{"formula": "chalcopyrite silver indium disulfide", "sg": "I-42d", "case": "(001) plane strained biaxially by +2.25%, remaining dimensions unchanged", "expt.": "unstrained AgInS2 (I-42d): band gap = 1.87 eV (300 K)", "xc": "LDA", "calculated smallest direct gap [eV]": 0.185}
{"formula": "RbNaBi2Ti4O12", "sg": "Amm2", "xc": "r²SCAN", "remark": "doubtful: two programs disagree under PBEsol", "electron effective mass [m_e]": 1.09}
{"formula": "Sc2Co3In", "sg": "P63/mmc", "xc": "LDA", "magnetic moment [μB/atom]": 0.41}
{"formula": "IrAlO4", "sg": "I41md", "case": "at 2.5 GPa", "xc": "PBEsol", "density of states within about 0.4 eV of the Fermi level [states/eV per atom]": 0.327}
{"formula": "copper(I) ferrite (CuFeO2)", "sg": "C2/m", "expt.": "ordered moment = 4.17 μB (for Fe, 4 K, neutron powder diffraction)", "xc": "PBEsol", "density of states within about 0.4 eV of the Fermi level [states/eV per atom]": 0.666, "largest spin moment on one atom [μB]": 3.474}
{"formula": "Mn2C", "sg": "I4/mcm", "case": "using the Mn2B cell parameters", "xc": "r²SCAN", "density of states within about 0.2 eV of the Fermi level [states/eV per atom]": 0.823, "spin polarisation near the Fermi level [%]": 42.27, "largest spin moment on one atom [μB]": 2.078}
{"formula": "Ca3Ga3Si2SbO14", "sg": "P321", "xc": "r²SCAN", "electron effective mass [m_e]": 0.46}
{"formula": "LaPdCuZn", "sg": "R3m", "xc": "r²SCAN+SOC", "formation energy [eV/atom]": -0.51}